With r2SCAN, we obtain for Y₂As (P4/nmm) a volume of 24.8 Å³ per atom. With PBEsol, we obtain for delafossite ScCuO₂ (R-3m) a volume of 12.6 Å³ per atom. When it is measured, the volume is 12.75 Å³/atom (diffraction). Calculations on TiN (Pm-3m) with PBEsol yield a volume of 11.4 Å³ per atom. Measurements on TiN (Fm-3m) find a volume of 9.49 Å³/atom (diffraction). Calculations on AlSbSe₄ (P2/m) with r²SCAN+D3(BJ) yield a volume of 24.3 Å³ per atom. With rVV10, we obtain for CSe₂ (Cmce) (at a pressure of 3 GPa) a volume of 23.4 Å³ per atom. Calculations on Pd₂AuCuSn₄ (P-3m1) with HSE06 yield a volume of 20.3 Å³ per atom. With PET-MAD-S 1.6 (machine-learned potential), we obtain for Ru2NiRhAl2 (P4mm) (at 5 GPa) a volume of 12.6 Å³ per atom. With PBEsol, we obtain for GaScO3 (Cmcm) a volume of 9.7 Å³ per atom. Calculations on Ti₂V₂CN₃ (Cmmm) (+2.4% uniaxial deformation along [001]) with r2SCAN yield a volume of 9.3 Å³ per atom. Calculations on Ge₃S₂Te₄ (P3m1) with rev-vdW-DF2 yield a volume of 24.8 Å³ per atom. Calculations on CaZrO₃ (P4/mbm) with LDA yield a volume of 12.6 Å³ per atom. Measurements on CaZrO3 (Pm-3m) find a volume of 12.99 Å³/atom (diffraction). With PBEsol, we obtain for CuBiS₂ (R-3m) a volume of 19.1 Å³ per atom. When CuBiS2 (Pnma) is measured, the volume is 21.81 Å³/atom (diffraction). With r2SCAN, we obtain for Cu6SnMoS8 (F-43m) a volume of 19.6 Å³ per atom. Calculations on ordered Ba₀.₅Ca₀.₅SnO₃ (P4/mmm) with MACE-MPA-0 (machine-learned potential) yield a volume of 14.0 Å³ per atom. With PBEsol, we obtain for RuIr₂AgCu₄ (R-3m) a volume of 12.9 Å³ per atom. With GFN1-xTB (tight binding), we obtain for Pb₅Se₅O (C2/m) a volume of 24.7 Å³ per atom.